How well do first-principles methods describe C4H2N4S4 (C2/c)?

Volume: lab: 15.05 Å³/atom (291 K, diffraction) | calculated: r²SCAN+D3(BJ)-ATM 14.45 Å³/atom; r²SCAN+rVV10 14.1 Å³/atom; LDA 13.05 Å³/atom; r²SCAN+D3(BJ) 14.28 Å³/atom; rVV10 14.11 Å³/atom; PET-OMat-S+D3(BJ) (machine-learned potential) 14.43 Å³/atom; HSE06+D3 15.08 Å³/atom